DFT results

[r2SCAN meta-GGA] ordered W₀.₅Mo₀.₅N [Imm2], under uniaxial strain of -2% in the [100] direction: a-axis lattice constant = 2.806 Å, b-axis lattice constant = 5.772 Å, unit-cell edge length c = 4.979 Å, theoretical density = 12.68 g/cm3, ⟨d_NN⟩ = 2.162 Å, shortest Mo nearest-neighbour distance = 2.172 Å
[GGA-PBEsol] IrNbSi [Pnma]: volume per atom = 14.6 Å3/atom [experiment: volume 14.76 Å³/atom (diffraction)]
[GGA-PBE] Hf4Zr2NbN7 [C2/m]: DOS near E_F (about ±0.4 eV) = 0.330 states/eV per atom
[rSCAN] GaSbSe₂Te, two-dimensional structure, both in-plane lattice constants changed by +1.5%: energy relative to the unstrained structure = 3.786 meV atom⁻¹, average in-plane stress σ_2D (+ tensile, − compressive) = 1.440 N/m
[AM05+SOC] Si [Pm-3m]: DOS near E_F (about ±0.2 eV) = 0.417 states/eV per atom, avg. Fermi velocity v_F = 13.25 10⁵ m/s
[GGA-PBE] matlockite-type SrFCl [P4/nmm]: minimum optical phonon frequency ω_min at the Γ point (imaginary modes negative) = 104.0 cm-1
[PBE+D3(BJ)] AsCd₂PTe₆ [Cm], lattice fixed to that of Cd₂SbPTe₆: DOS near E_F (about ±0.2 eV) = 0.305 states/eV per atom
[PW91+SOC] CuSb₂Si [P4/mmm]: DOS near E_F (about ±0.2 eV) = 0.518 states/eV per atom
[r2SCAN+rVV10] HfSe₂ [P3̄m1], lattice fixed to that of HfS₂: minimum optical phonon frequency ω_min at the Γ point (imaginary modes negative) = 117.2 cm-1
[GGA-PBE] ordered Ga₀.₄Al₀.₆P₀.₄As₀.₆ [Cm], biaxially strained by +3.6% in the (001) plane: volume per atom = 23.4 Å3/atom
[GGA-PBE] Ge₂NbTi [R3̄m]: DOS near E_F (about ±0.2 eV) = 0.658 states/eV per atom, avg. Fermi velocity v_F = 3.346 10⁵ m/s
[rev-vdW-DF2] H₄Mg₃O₅ [P3̄m1], under uniaxial strain of +1% in the [11̄00] direction: direction-averaged hole mass m_h (harmonic mean) = 1.399 m_0, energy relative to the unstrained structure = 0.320 meV atom⁻¹, uniaxial tensile stress (negative in compression) = 1.639 GPa
[r2SCAN+rVV10] W4S5Se3 [P3m1]: calculated min. direct gap = 1.065 eV
[GW (G₀W₀@PBE)] HfPtSi [F-43m]: calculated band gap = 1.71 eV
[GGA-PBE] TiFeH2 [Cmmm] (remark: doubtful): calculated band gap = 0.00 eV
[GGA-PBE] Ga₂SbScSe₂Te₄, two-dimensional structure: DOS near E_F (about ±0.2 eV) = 0.291 states/eV per atom
[GGA-PBE] ClO₄SbY₄ [P2/m] (remark: doubtful: the gap is so narrow that the bands may be crossed or inverted): calculated band gap = 0.04 eV
[r2SCAN meta-GGA] Al2AsSb [P4/mmm]: volume per atom = 21.0 Å3/atom
[DFT-LDA] ordered PbS₀.₅Se₀.₅ [P4/mmm] (remark: doubtful: it includes the strain energy of another functional's geometry): energy relative to the R3̄m ordering = 9.425 meV atom⁻¹
[DFT-LDA] BaKO₆Ti₂ [P4/mmm], biaxially strained by +0.8% in the (001) plane: ε_zz (z normal to the (001) plane) = -0.544 %
[GGA-PBEsol] Hf2ZrSe6 [P-3m1] (remark: doubtful: the gap is so narrow that the bands may be crossed or inverted): calculated band gap = 0.05 eV
[GGA-PBEsol] O₂SbSe₂V [Cmmm]: theoretical density = 5.892 g/cm3, ⟨d_NN⟩ = 2.126 Å, a-axis lattice constant = 6.457 Å, b-axis lattice constant = 9.137 Å, unit-cell edge length c = 3.465 Å, ⟨d_NN⟩ (Sb site, 4-fold coordination) = 2.208 Å
[LAK] Ge₇Se₆Te [C2/m], P = 1.5 GPa: calculated band gap = 0.37 eV
[r2SCAN meta-GGA] 3R-GaSe, biaxially strained by -2% in the (0001) plane: calculated min. direct gap = 2.002 eV [experiment: unstrained GaSe (R3m): band gap 2.0 eV]